Compound; Space group; System; Theory; Remark; Result; lab value
PbHg2SSe2; Cmc21; -; LDA; doubtful: it includes the strain energy of another functional's geometry; formation energy -0.23 eV per atom; -
HfCo2Si2; I4/mmm; +3% uniaxial strain along [110]; PBEsol; -; volume 13.2 Å^3/atom; -
AlNaSiS4; I-4; -; LDA; doubtful; effective mass of electrons 0.38 m_0; -
In4NP2Sb; Pm; -; PBEsol; -; formation energy 0.05 eV per atom; -
ULi4O5; I4/m; -; PBEsol; doubtful; hole eff. mass (directional harmonic avg.) 4.011 m_0; -
Al3PAsSb; P3m1; -; OFR2; -; calculated E_g (direct) 0.705 eV; -
Ni5Fe; Pmmm; +2.25% shear strain between [001] and [010]; PBEsol; -; "electronic density of states near the Fermi level (within about 0.2 eV) 1.150 states/eV per atom; spin polarization near E_F -70.44 %; largest local spin magnetic moment μ_spin 2.639 μB; strain energy per atom 2.520 meV/atom; shear component of the stress tensor 3.433 GPa"; -
AlIn7Sb8; Amm2; -3% uniaxial strain along [010]; PET-OMat-S (machine-learned potential); -; "strain energy per atom 4.983 meV/atom; uniaxial stress σ (positive in tension) -1.522 GPa"; -
LaInSe2; Pm; -; PET-OMat-S (machine-learned potential); -; θ_D^el 238.3 K; -
Mg12RbCs2As9; Cmmm; -; PBEsol; -; formation energy -0.65 eV per atom; -
LiH; P63/mmc; -; PBEsol+D3(BJ); -; volume 8.5 Å^3/atom; LiH (Fm-3m): volume 8.45 Å³/atom (diffraction)
Zn4TeSSe2; Cm; +2.4% uniaxial strain along [010]; r²SCAN; -; "a-axis lattice constant 13.19 Å; cell length b 8.259 Å; c 9.549 Å; ρ_calc 5.111 g cm⁻³; mean nearest-neighbor separation 2.422 Å; minimum distance from Se to its nearest neighbors 2.425 Å"; -